MN12-SX predicts that Sb2O3 (#11) has a theoretical band gap of 3.90 eV. Measurements on Sb2O3 (phase not stated) find a band gap of 4.2 eV.
r2SCAN+D3(BJ) predicts that TiLa3O4Cl5 (#62) has a volume of 19.2 Å³ per atom.
r2SCAN+D3(BJ) gives Bi4CaSrO8 (#8) an onset of strong absorption (10 per μm) of 3.466 eV, a reflectance at 589 nm of 16.36 %, a refractive index at 589 nm of 2.358, an extinction coefficient at 589 nm of 0.000, a refractive index at 193 nm of 1.985 and an extinction coefficient at 193 nm of 1.241.
LDA predicts that Hf2MnCo3 (R-3m) has a volume of 12.8 Å³ per atom.
AM05 predicts that RbNaBa2P2 (P-4m2) has an elastic constant C13 of 13.33 GPa, an elastic constant C33 of 49.76 GPa, an elastic constant C44 of 6.16 GPa, a Poisson's ratio (Hill average) of 0.324, a longitudinal speed of sound in a polycrystal of 3.359 km/s and a transverse speed of sound in a polycrystal of 1.713 km/s.
LDA (VWN) predicts that ReNi7 (Fm-3m) has a net magnetic moment of 0.08 μB per atom.
HSE06 predicts that Ru3Si (#225) has a theoretical band gap of 0.00 eV.
r²SCAN gives Sr4Li4As3P (#6) (under 1 GPa) (remark: doubtful: the cell isn't fully relaxed) a theoretical smallest direct gap of 1.472 eV.
mBEEF gives AlCo4Ti5 (#123) (-3% isotropic strain within the (110) plane) (remark: doubtful) a density of states within about 0.2 eV of the Fermi level of 0.613 states/eV per atom.
DD-RSH-CAM gives InNiTlF6 (#149) a net magnetic moment of 0.22 μB per atom.
HSE06 predicts that MnCaO2 (#123) (↑↑↓↓ spin order) has a theoretical band gap of 0.00 eV.
r²SCAN gives Al5AgNi2 (#44) a lattice constant a of 3.689 Å, a lattice constant b of 3.856 Å, a lattice constant c of 15.68 Å, a density of 5.364 g/cm³ and a mean distance to the nearest neighbour of 2.578 Å.
LDA gives SrCrS2 (P4/nmm) a formation energy of -1.28 eV per atom.
HSE06 gives ZnCd2Mg2S5 (#1) a volume of 23.1 Å³ per atom.
AM05 predicts that LaTiNi2Ge2 (P-3m1) (+3% biaxial strain in the (0001) plane, other dimensions held) has a density of states within about 0.2 eV of the Fermi level of 0.724 states/eV per atom.
r2SCAN+rVV10 predicts that Pb4Cd2O4BrCl3 (P1) (-0.75% biaxial strain in the (010) plane) has a hole mass (harmonic mean over directions) of 1.204 m_e, an energy relative to the unstrained cell of 0.767 meV/atom and a mean in-plane stress, positive in tension of -0.739 GPa.
PBEsol+DMFT predicts that FeB (#63) (ε_[010] = +1%, uniaxial) has a largest lasting moment of a d shell in the paramagnet of 0.805 μB, a largest instantaneous moment of a d shell of 1.846 μB and a mass enhancement of the quasiparticles of 2.359.
PBEsol predicts that Ag2TlCsBr4 (#23) has a bulk modulus of 11 GPa.
HSE06 predicts that Pt4NbSSe9 (#156) has a density of states within about 0.4 eV of the Fermi level of 0.138 states/eV per atom.
r2SCAN+SOC predicts that Zr4Nb5 (P-3m1) has a density of states within about 0.2 eV of the Fermi level of 1.203 states/eV per atom.
r²SCAN gives WK4O5 (#79) (+2% isotropic strain within the (110) plane) a mean electron effective mass of 0.73 electron masses.
MACE-MPA-0 (machine-learned potential) predicts that PbGe5 (#11) has a formation energy of 0.12 eV per atom.
r²SCAN gives Tl4Pt3IrSr2 (#115) a density of states within about 0.2 eV of the Fermi level of 0.421 states/eV per atom.
r²SCAN predicts that W2Ba3N6 (#139) has a volume of 16.7 Å³ per atom.
r²SCAN gives PtFe3Zr8 (#21) a volume of 19.2 Å³ per atom.
PET-OMat-S (machine-learned potential) predicts that IrNiBaSi2 (#119) has an elastic constant C44 of 48.52 GPa, a Poisson's ratio (Hill average) of 0.242, a longitudinal speed of sound in a polycrystal of 3.797 km/s, a transverse speed of sound in a polycrystal of 2.214 km/s and an elastic Debye temperature of 268.0 K.
r²SCAN predicts that AlCd3Ni4 (#139) (remark: doubtful) has a bulk modulus of 138 GPa.
EV93 predicts that GaRbBr6 (#1) (remark: doubtful) has a hole mass (harmonic mean over directions) of 3.415 m_e.
r2SCAN+rVV10 predicts that SnLa2BaO6 (#123) has a density of states within about 0.2 eV of the Fermi level of 0.605 states/eV per atom.
HSE06 gives NiPtRu4 (#156) a theoretical band gap of 0.00 eV.
LDA predicts that PtLiBa (#129) (remark: doubtful) has a density of states within about 0.2 eV of the Fermi level of 0.467 states/eV per atom.
optB88-vdW predicts that Sn3Y (#139) (remark: doubtful: it includes the strain energy of another functional's geometry) has a formation energy of -0.30 eV per atom. Experiment gives Sn3Y (Pm-3m) a formation enthalpy of -209.2 kJ/mol (calorimetry).